At the DFT (r2SCAN) level, CaS₃ (calcium trisulfide) (Aea2) (under biaxial strain of -2.25% in the (001) plane) shows a ΔE vs. the undeformed cell of 4.885 meV atom⁻¹ and an average in-plane stress (tensile positive) of -1.530 GPa.
According to optB86b-vdW+SOC, La₂FeAlO₆ (I4/m) (under biaxial strain of +3% in the (001) plane) (remark: not the ground state) has a net magnetic moment μ of 0.50 μB per atom.
According to DFT (PBEsol), Mg2YPd2 (I4/mmm) has an average volume per atom of 19.7 A^3/atom.
At the DFT (r2SCAN) level, InCuSb₂ (Cmmm) (remark: doubtful) shows an average Fermi velocity of 8.249 10⁵ m/s.
According to DFT (r2SCAN), ordered Mg₀.₆Hg₀.₄Se (I4̄m2) has an electron effective mass of 0.15 m0.
According to MS2, CsCl-type iron monosilicide (at 12 gigapascals) has an average volume per atom of 9.9 A^3/atom.
According to PET-OMat-S (machine-learned potential), B₅N₂P₂As (R3m) has a compression modulus of 181 GPa.
At the r2SCAN+rVV10 level, TiNbVW (F4̄3m) (under biaxial strain of -1.5% in the (001) plane) shows an electronic DOS in a window of about ±0.2 eV centered on the Fermi energy of 1.554 states/eV per atom, an average Fermi velocity of 3.948 10⁵ m/s, a ΔE vs. the undeformed cell of 5.529 meV atom⁻¹ and an average in-plane stress (tensile positive) of -3.966 GPa.
According to DFT (PBEsol), InAl₃Ga₂N₆ (Cm) (under biaxial strain of -3% in the (001) plane) has a lowest zone-center optical phonon frequency (negative if imaginary) of 133.7 cm-1, an ε∞ (isotropic average) of 5.370 and a n∞ (orientational average) of 2.317.
At the DFT (PBEsol) level, TiAu2Ga (Fm-3m) shows a ΔEf of -0.35 eV atom⁻¹.
According to DFT (PBEsol), CsInRuH6 (P312) has a ΔEf of -0.17 eV atom⁻¹.
At the SevenNet-0 (machine-learned potential) level, YSc2AlN4 (Pmmm) shows a lowest zone-center optical phonon frequency (negative if imaginary) of -225.3 cm-1.
According to DFT (PBEsol), Sc₆Bi₃TeSe₂ (C2/m) has an average volume per atom of 23.6 A^3/atom.
According to DFT (r2SCAN), InGaAs2 (P3m1) has an average volume per atom of 25.6 A^3/atom.
At the DFT-LDA level, TlInSeBr₆ (I4̄) shows an average volume per atom of 27.8 A^3/atom.
At the DFT (r2SCAN) level, TiNb₂RuN₄ (P3̄m1) (lattice parameters set to TiMo₂RuN₄ values) (remark: doubtful) shows a ρ(300 K) of 115.3 μΩ-cm.
According to rev-vdW-DF2, Ga₄AlAs₃N₂ (C2) (remark: doubtful: it includes the strain energy of another functional's geometry) has a ΔEf of -0.37 eV atom⁻¹.
According to r2SCAN+D3(BJ), Hf₂ZrSSe₅ (P3m1) has a calculated density of 6.503 g/cc, a mean distance to the closest neighbouring atom of 2.646 angstrom, a cell parameter a of 3.741 angstrom, a unit-cell edge length c of 18.43 angstrom and an average Zr-site bond length (6 nearest neighbors) of 2.680 angstrom.
According to DFT (PBEsol), KF₃ (R3̄m) (remark: doubtful) has an orientationally averaged effective hole mass (harmonic average) of 5.682 m0.
At the DFT (PBEsol) level, PtAl₆ (C2/m) shows an electronic DOS in a window of about ±0.2 eV centered on the Fermi energy of 0.343 states/eV per atom.
According to r2SCAN+rVV10, Ta₄CuAgAl₆ (C2/m) has a ΔEf of -0.20 eV atom⁻¹.
At the hybrid DFT (HSE06) level, Lu₂InSn₃O₆ (C2/m) (under biaxial strain of -2% in the (010) plane) shows an average volume per atom of 16.0 A^3/atom.
According to r2SCAN+rVV10, NiGa2S4 (C2/m) (-1.5% uniaxial strain along [010]) has a theoretical bandgap of 1.04 eV. As measured, unstrained NiGa2S4 (P-3m1) has a band gap of 1.6 eV (0 K, indirect absorption edge against temperature).
According to hybrid DFT (HSE06), SnSiC (P3̄m1) (uniaxial strain ∥ [11̄00]: +3%, transverse dimensions constant) has a ΔE vs. the undeformed cell of 10.57 meV atom⁻¹ and a σ (uniaxial, tension positive) of 6.167 GPa.